1. RbZn4P2As (space group P4/mmm, #123): DFT-HSE06 (remark: without LO-TO splitting) highest phonon wavenumber at q = 0 (without LO–TO splitting) 311 1/cm
2. Ti2PtAl3 (space group P3m1, #156): DFT-HSE06 (remark: without LO-TO splitting) highest phonon wavenumber at q = 0 (without LO–TO splitting) 368 1/cm
3. La2Sc3P4As (space group Imm2, #44), +2.4% biaxial strain in the (010) plane, other dimensions held: CHGNet 0.3.0 (machine-learned potential) (remark: without LO-TO splitting) highest phonon wavenumber at q = 0 (without LO–TO splitting) 242 1/cm
4. ordered Zn0.5Hg0.5Se0.5Te0.5 (space group P3m1, #156), +1.5% biaxial strain in the (001) plane: PET-OMAD-S (machine-learned potential) (remark: without LO-TO splitting) highest phonon wavenumber at q = 0 (without LO–TO splitting) 210 1/cm
5. trirutile-type MgBi2O6, +1% biaxial strain in the (001) plane: DFT-PBEsol (remark: without LO-TO splitting) highest phonon wavenumber at q = 0 (without LO–TO splitting) 630 1/cm
6. ordered Na3AlAs1.5P0.5 (space group Cm, #8): DFT-PBEsol (remark: without LO-TO splitting) highest phonon wavenumber at q = 0 (without LO–TO splitting) 380 1/cm
7. NaICl2 (space group C2/c, #15): DFT-r2SCAN (remark: without LO-TO splitting) highest phonon wavenumber at q = 0 (without LO–TO splitting) 263 1/cm
8. AuGaO2 (space group P63/mmc): DFT-PBEsol (remark: without LO-TO splitting) highest phonon wavenumber at q = 0 (without LO–TO splitting) 692 1/cm
9. Pb2CdS2Se (space group P-3m1), at 3 GPa: DFT-r2SCAN (remark: without LO-TO splitting) highest phonon wavenumber at q = 0 (without LO–TO splitting) 260 1/cm
10. cobalt digermanide (space group Cmce, #64): DFT-r2SCAN (remark: without LO-TO splitting) highest phonon wavenumber at q = 0 (without LO–TO splitting) 294 1/cm
11. Ti2RuZn (space group P4/mmm, #123), +2% uniaxial strain along [001]: DFT-r2SCAN (remark: without LO-TO splitting) highest phonon wavenumber at q = 0 (without LO–TO splitting) 306 1/cm
12. ScSbO4 (space group P21/c): DFT-PBEsol (remark: without LO-TO splitting) highest phonon wavenumber at q = 0 (without LO–TO splitting) 745 1/cm
13. HfTiSi (space group P4/nmm, #129): DFT-r2SCAN (remark: without LO-TO splitting) highest phonon wavenumber at q = 0 (without LO–TO splitting) 364 1/cm
14. F (space group P63/m), at 2 GPa: r2SCAN+D3(BJ) (remark: without LO-TO splitting) highest phonon wavenumber at q = 0 (without LO–TO splitting) 1041 1/cm
15. Lu2InSn3O6 (space group C2/m), -3% biaxial strain in the (010) plane, other dimensions held: DFT-r2SCAN (remark: without LO-TO splitting) highest phonon wavenumber at q = 0 (without LO–TO splitting) 618 1/cm
16. TiNbZn2 (space group P4/mmm, #123), +2% uniaxial strain along [100]: DFT-r2SCAN (remark: without LO-TO splitting) highest phonon wavenumber at q = 0 (without LO–TO splitting) 293 1/cm
17. Mg2LaZn2 (space group I4/mmm, #139): DFT-PBEsol (remark: without LO-TO splitting) highest phonon wavenumber at q = 0 (without LO–TO splitting) 268 1/cm
18. BaPdNiGa (space group R3m, #160): MACE-MPA-0 (machine-learned potential) (remark: without LO-TO splitting) highest phonon wavenumber at q = 0 (without LO–TO splitting) 184 1/cm
19. zinc-blende aluminum arsenide: DFT-r2SCAN (remark: without LO-TO splitting) highest phonon wavenumber at q = 0 (without LO–TO splitting) 359 1/cm; vs measured: highest zone-centre phonon 363 cm⁻¹ (zinc blende, Raman)
20. BiSb3S6 (space group Cm, #8), at 1 GPa: rVV10 (remark: without LO-TO splitting) highest phonon wavenumber at q = 0 (without LO–TO splitting) 277 1/cm
21. tetradymite-type Hf2PTe2: HSE06+D3(BJ) (remark: without LO-TO splitting) highest phonon wavenumber at q = 0 (without LO–TO splitting) 369 1/cm
22. ZrPd2 (space group I4/mmm, #139): N12 (remark: without LO-TO splitting) highest phonon wavenumber at q = 0 (without LO–TO splitting) 176 1/cm
23. CoMnO3 (space group R3, #146): MACE-MPA-0 (machine-learned potential) (remark: without LO-TO splitting) highest phonon wavenumber at q = 0 (without LO–TO splitting) 547 1/cm
24. CaRuO4 (space group I41/a, #88), -1% biaxial strain in the (001) plane: MACE-MPA-0 (machine-learned potential) (remark: without LO-TO splitting) highest phonon wavenumber at q = 0 (without LO–TO splitting) 765 1/cm
25. RuCoAl (space group Cmcm): DFT-PBEsol (remark: without LO-TO splitting) highest phonon wavenumber at q = 0 (without LO–TO splitting) 416 1/cm
26. MgGeAsP (space group I212121): DFT-PBEsol (remark: without LO-TO splitting) highest phonon wavenumber at q = 0 (without LO–TO splitting) 363 1/cm
27. NaBrF2 (space group P63/mmc, #194): DFT (LDA) (remark: without LO-TO splitting) highest phonon wavenumber at q = 0 (without LO–TO splitting) 544 1/cm
28. SnTiS2Se2 (space group P3m1, #156), at 4 GPa: rVV10 (remark: without LO-TO splitting) highest phonon wavenumber at q = 0 (without LO–TO splitting) 337 1/cm
29. MgPtPd2 (space group P4/mmm, #123), +1% biaxial strain in the (001) plane: HSE12s (remark: without LO-TO splitting) highest phonon wavenumber at q = 0 (without LO–TO splitting) 252 1/cm
30. BaPtIn3 (space group I4mm, #107): SevenNet-l3i5 (machine-learned potential) (remark: without LO-TO splitting) highest phonon wavenumber at q = 0 (without LO–TO splitting) 135 1/cm
31. GaAl2P2Sb (space group P3m1): PET-MAD-S 1.6 (machine-learned potential) (remark: without LO-TO splitting) highest phonon wavenumber at q = 0 (without LO–TO splitting) 420 1/cm
32. In5N3P2 (space group R-3m): PET-OMat-S (machine-learned potential) (remark: without LO-TO splitting) highest phonon wavenumber at q = 0 (without LO–TO splitting) 424 1/cm